Computed values

Within PBEsol+D3(BJ), tetragonal CdZn2S2Se(100) (I-4m2, tetragonal) (slab thickness = 5.9 Å) is found to have a calculated electronic band gap of 1.8 eV. Within DFT (r2SCAN), a sheet of CrSiTe3 (R-3) (2 layers) is found to have a calculated electronic band gap of 0.7 eV. Measurements on bulk CrSiTe3 (layered rhombohedral R-3) find a band gap of 0.4 eV (single crystal, 300 K, UV-visible absorption). trigonal NiZnGaBi(11-20) (P3m1, trigonal) (slab thickness = 4.1 Å) was studied in RPBE, where its calculated electronic band gap equals 0.0 eV. rhombohedral ordered Ga0.2Al0.8As0.6Sb0.4 (R3m, rhombohedral) was studied in DFT-LDA (remark: doubtful: the gap is so narrow that the bands may be crossed or inverted), where its calculated electronic band gap equals 0.0 eV. A free-standing 2D crystal of monoclinic ordered Sn0.5Ge0.5Sb2Te4 (C2/m, monoclinic) (layer count 1) was studied in rev-vdW-DF2, where its calculated electronic band gap equals 0.6 eV. tetragonal IrPd (P4/mmm, tetragonal) was studied in DFT-LDA, where its calculated electronic band gap equals 0.0 eV. Within DFT (PBEsol), the (100) surface of Sr2Ca2Bi2O (Imm2) (12.0 Å film) is found to have a calculated electronic band gap of 0.0 eV. The (001) surface of HfGeO4 (I41/a) (8.0 Å film) was studied in HSE06@PBE, where its calculated electronic band gap equals 5.3 eV. Within MS2, monoclinic CaBrCl (P2/m, monoclinic) is found to have a calculated electronic band gap of 5.5 eV. Within DFT-LDA, trigonal GeSi3C3Sn(11-20) (P3m1, trigonal) (slab thickness = 8.3 Å) (remark: doubtful: the gap is so narrow that the bands may be crossed or inverted) is found to have a calculated electronic band gap of 0.1 eV. Within DFT (PBEsol), tetragonal ZrO2(100) (P42/nmc, tetragonal) (slab thickness = 7.2 Å) is found to have a calculated electronic band gap of 3.4 eV. Experiment gives bulk ZrO2 (tetragonal, P42/nmc) a band gap of 5.8 eV. Within SCAN, rhombohedral ordered In0.5Ga0.5AlSe3 (R3, rhombohedral) is found to have a calculated electronic band gap of 0.3 eV. Within HSE06@PBE, orthorhombic Si2GeO6 (C222, orthorhombic) is found to have a calculated electronic band gap of 6.6 eV. Within DFT (r2SCAN), monoclinic ordered Zr0.5Hf0.5Si(010) (P21/m, monoclinic) (slab thickness = 3.8 Å) is found to have a calculated electronic band gap of 0.0 eV. The (110) surface of BaWO4 (I41/amd) (11.3 Å film) was studied in HSE06@PBE, where its calculated electronic band gap equals 6.0 eV. Within DFT (r2SCAN), the (11-20) surface of CoAl3 (R-3m) (4.2 Å film) is found to have a calculated electronic band gap of 0.0 eV. YBiV2O8 (I-4m2) was studied in GLLB-SC, where its calculated electronic band gap equals 4.0 eV. As measured, Bi0.5Y0.5VO4 (alloy, I41/amd) has a band gap of 2.7 eV (diffuse reflectance onset). orthorhombic ordered Si1.5Ge0.5C (C2221, orthorhombic) was studied in HSE06@PBE, where its calculated electronic band gap equals 1.0 eV. Within DFT-LDA, monoclinic ordered In0.75Ga0.25Sb(010) (Cm, monoclinic) (slab thickness = 4.6 Å) is found to have a calculated electronic band gap of 1.0 eV. Within optB88-vdW, rhombohedral LaScO3 (R-3c, rhombohedral) is found to have a calculated electronic band gap of 4.0 eV. As measured, LaScO3 (Pnma) has a band gap of 6.0 eV (onset of optical conductivity). triclinic Sr5Sb3O12 (P-1, triclinic) was studied in DFT (PBEsol), where its calculated electronic band gap equals 0.0 eV. Within DFT (PBEsol), rhombohedral ordered Ga0.6Al0.4Sb(11-20) (R3m, rhombohedral) (slab thickness = 8.7 Å) is found to have a calculated electronic band gap of 0.6 eV. Experimentally, Ga0.6Al0.4Sb (alloy, F-43m) has a band gap of 1.16 eV (300 K, cast ingot, p-type 8.6e17 to 2.8e18 cm-3, optical). Within DFT (PBE), CsGaS2-mC16 (C2/c) is found to have a calculated electronic band gap of 3.0 eV. A free-standing 2D crystal of trigonal ordered GaSe0.5S0.5 (P3m1, trigonal) (3-layer slab) was studied in PBE+D3(BJ), where its calculated electronic band gap equals 1.4 eV. Within DFT (PBEsol), InN(11-20) (slab thickness = 7.1 Å) is found to have a calculated electronic band gap of 0.5 eV. When bulk InN (P63mc) is measured, the band gap is 0.7 eV (300 K, direct). A (001) slab of TiSe (approximately 9 Å thick) was studied in HSEsol, where its calculated electronic band gap equals 0.0 eV. rhombohedral ordered WSe0.25S1.75 (R3m, rhombohedral) was studied in HSE06@PBE, where its calculated electronic band gap equals 1.4 eV. Within HSE06@PBE, trigonal GaAl2PAs2(11-20) (P3m1, trigonal) (slab thickness = 5.9 Å) is found to have a calculated electronic band gap of 1.0 eV. Within HSE06@PBE, trigonal K2PtC2(11-20) (P-3m1, trigonal) (slab thickness = 7.6 Å) is found to have a calculated electronic band gap of 1.2 eV. Within GLLB-SC, orthorhombic ordered Hf0.25Zr0.25Ti0.5O2 (C222, orthorhombic) is found to have a calculated electronic band gap of 4.3 eV. tetragonal Ge5Si (I-4m2, tetragonal) was studied in PBE0@PBE, where its calculated electronic band gap equals 1.2 eV. 4H-PbI2 was studied in PBE0@PBE, where its calculated electronic band gap equals 3.6 eV. Experiment gives PbI2 (P63mc) a band gap of 2.54 eV (nanostructure, 6 nm, 4 K, band-edge exciton photoluminescence peak wavelength).